Simulation summary

According to WC, rhombohedral Ba<sub>2</sub>BiSbO<sub>6</sub> has a V/N of 15.9 Å^3/atom. Experimentally, Ba2BiSbO6 (R-3) has a volume of 15.66 Å³/atom (diffraction). According to PBE, ordered Cs<sub>0.5</sub>Rb<sub>0.5</sub>ScSe<sub>2</sub> (space group C2/m) (-0.5% [001] uniaxial strain) has a V/N of 28.9 Å^3/atom. According to r2SCAN, ordered Zr<sub>0.5</sub>Ti<sub>0.5</sub>N (space group P3m1) has a V/N of 10.8 Å^3/atom. At the PBEsol level, Ba<sub>3</sub>SrTaNbO<sub>9</sub> (space group P3m1) shows a V/N of 15.5 Å^3/atom. According to SevenNet-l3i5 (machine-learned potential), ordered Ba<sub>0.5</sub>Sr<sub>0.5</sub>HfO<sub>3</sub> (space group P4/mmm) (-1% [001] uniaxial strain) has a V/N of 14.4 Å^3/atom. According to PET-MAD-S 1.6 (machine-learned potential), Ag<sub>2</sub>S (disilver sulfide) (space group Fm-3m) (at 4 GPa) has a V/N of 18.8 Å^3/atom. When Ag2S (P21/c) at ambient pressure is measured, the volume is 18.90 Å³/atom (diffraction). According to MACE-MPA-0 (machine-learned potential), Mn<sub>4</sub>AuZn<sub>3</sub> (space group P4/mmm) (-0.5% [100] uniaxial strain) has a V/N of 14.6 Å^3/atom. According to PBEsol, Sr<sub>2</sub>NbZrO<sub>6</sub> (space group P4/mmm) (at 15 GPa) has a V/N of 12.5 Å^3/atom. According to PBE, Pt<sub>2</sub>IrIn (space group P4/mmm) has a V/N of 16.4 Å^3/atom. According to BLYP, KS (dipotassium disulfide) (space group P6<sub>3</sub>/mmc) has a V/N of 32.6 Å^3/atom. At the PET-MAD-S 1.6 (machine-learned potential) level, Ba<sub>2</sub>ZnSb<sub>2</sub> (space group Ibam) (-1% (001) biaxial strain) shows a V/N of 35.3 Å^3/atom. When unstrained Ba2ZnSb2 (Ibam) is measured, the volume is 35.37 Å³/atom (200 K, diffraction). At the PBE level, HfNbSi<sub>2</sub> (space group Pmmm) shows a V/N of 16.7 Å^3/atom. At the PET-MAD-S 1.6 (machine-learned potential) level, In3AlP4 (space group Pmmm) shows a V/N of 20.4 Å^3/atom. According to EAM (force field), NiAl<sub>6</sub> (space group R-3m) (-3.6% (0001) biaxial strain) has a V/N of 14.6 Å^3/atom. According to r2SCAN, CoNi<sub>2</sub>Si<sub>6</sub> (space group Immm) (at 2.5 GPa) has a V/N of 12.5 Å^3/atom. At the PBEsol level, YNi<sub>2</sub>B<sub>2</sub>C (yttrium nickel borocarbide) (space group I4/mmm) (at 10 GPa) shows a V/N of 10.1 Å^3/atom.